compound & symmetry & theory & remark & result & expt. \\
\hline
Rb5AuO2Se & P4/mmm & r²SCAN+rVV10 & - & cell volume per atom 31.6 A^3/atom & - \\
CsMgI3 & P63/mmc & r²SCAN+rVV10 & - & energy separation between the two highest valence bands 0.19 eV & - \\
monoclinic Cr2Na3Se6Ti & C2/m & DFT-HSE06 & - & computed direct gap Eg^dir 1.54 eV & - \\
cubic CaF6MnRb2 & Fm-3m & r²SCAN+U & - & site-projected magnetic moment of Mn 4.27 μB & - \\
orthorhombic B4MnNd & Pbam & DFT-r2SCAN & - & occupation n_5d per Nd atom 2.2; neodymium 5d band centre (filled states only, Fermi level at zero) -3.82 eV; occupation n_3d per Mn atom 5.6; manganese 3d band centre (filled states only, Fermi level at zero) -2.65 eV; occupation n_2p per B atom 2.5; boron 2p band centre (filled states only, Fermi level at zero) -4.08 eV & - \\
Y2ScAlN & P4/mmm & DFT-r2SCAN & - & average Bader volume of Y 16.7 Å3; average Bader volume of Sc 13.2 Å3; average Bader volume of Al 38.9 Å3; average Bader volume of N 15.3 Å3 & - \\
ScCo2Sb & Fm-3m & DFT-r2SCAN & - & absorption cross section per unit volume of a small sphere in water from 400 to 700 nm 8.7 μm²/μm³; absorption cross section per unit volume of a small sphere in water from 700 to 1350 nm 1.8 μm²/μm³ & - \\
hexagonal BCaRu & P-6m2 & DFT-r2SCAN & - & minimum Ru–B interatomic distance 2.06 angstrom; minimum Ca–B interatomic distance 3.03 angstrom & - \\
monoclinic C3H12GaP & P21/m & r²SCAN with spin–orbit coupling & - & spin-orbit-induced spin splitting in the valence band 0.00 meV; k-linear spin-splitting coefficient of the valence band 0.00 eV Å; CB spin splitting 0.00 meV; coefficient α of the linear-in-k spin splitting in the conduction band 0.00 eV Å & - \\
monoclinic ordered Rb1.5Na0.5AgBi & Pm & r²SCAN with spin–orbit coupling & - & spin-orbit-induced spin splitting in the valence band 55 meV; CB spin splitting 13 meV; coefficient α of the linear-in-k spin splitting in the conduction band 0.63 eV Å & - \\
orthorhombic IrPdZr4 & Cmmm & DFT-r2SCAN & - & Zr 4d contribution to N(EF) in states per eV per Zr atom 0.57; Ir 5d contribution to N(EF) in states per eV per Ir atom 0.31; Pd 4d contribution to N(EF) in states per eV per Pd atom 0.25 & - \\
triclinic FeNaO8P2 & P-1 & r²SCAN+U & - & average Bader volume of Na 8.5 Å3; average Bader volume of Fe 7.4 Å3; average Bader volume of P 2.9 Å3; average Bader volume of O 15.3 Å3 & - \\
SrNi6Ga4 & P-6m2 & DFT-r2SCAN & metallic, and in good metals electrons carry most of the heat & bulk/shear modulus ratio 2.69; longitudinal wave speed cL 5.03 km s⁻¹; shear wave velocity 2.51 km s⁻¹; vm 2.81 km s⁻¹; θD 347 K; minimum lattice thermal conductivity κ_min 0.96 W/m·K & - \\
tetragonal Cl5Cs3Fe & I4/mcm & r²SCAN+U+rVV10 & - & E_f -1.96 eV per atom & - \\
tetragonal AuBi2La & I4/mmm & r²SCAN+rVV10 & - & ωp 4.03 eV; Fermi velocity vF (rms) 6.21 ×10⁵ m/s; resistivity–mean free path product (ρλ) 23.1 ×10⁻¹⁶ Ω m²; lowest Drude plasma frequency 2.06 eV; Drude plasma energy (maximum over directions) 4.72 eV; electrical resistivity times electron mean free path (ρ·λ) for transport along the best axis 18.1 ×10⁻¹⁶ Ω m² & - \\
BaIr4Si4 & I4/m & DFT-r2SCAN & - & color coordinate L* 76; redness (a*) -1; CIE 1976 b* coordinate 6; chroma in the CIE L*a*b* colour space 6 & - \\
CoRhIr2 & Cm & DFT-r2SCAN & - & net magnetization 0.00 μB/atom & - \\
La2Al3Si & Pmm2 & DFT-r2SCAN & - & elastic stiffness C11 164 GPa; elastic stiffness C12 39.5 GPa; elastic stiffness C13 42.4 GPa; elastic stiffness C22 96.4 GPa; elastic stiffness C23 39.4 GPa; elastic stiffness C33 168 GPa & - \\
rhombohedral Ag2La3Pd7 & R-3m & DFT-r2SCAN & - & occupation n_4d per Ag atom 9.8; silver 4d band centre (filled states only, Fermi level at zero) -5.20 eV & - \\
wurtz-stannite CdGeLi2O4 & - & DFT-HSE06 & - & computed band gap 4.18 eV & - \\
Ag2GeSbS4 & Pmn21 & DFT-HSE06 & - & computed band gap 0.00 eV & - \\
hexagonal YZn5 & P63/mmc & DFT-r2SCAN & - & cell volume per atom 16.7 A^3/atom & YZn5 (P6/mmm): volume = 17.00 Å³/atom (diffraction) \\
tetragonal Br5ClHfTl2 & I4mm & r²SCAN+rVV10 & - & hole eff. mass (ab plane) 1.5 m_e; effective mass of holes in the c direction 0.94 m_e & - \\
SrPb5Te6 & C2/m & r²SCAN+rVV10 & - & E_f -0.74 eV per atom & - \\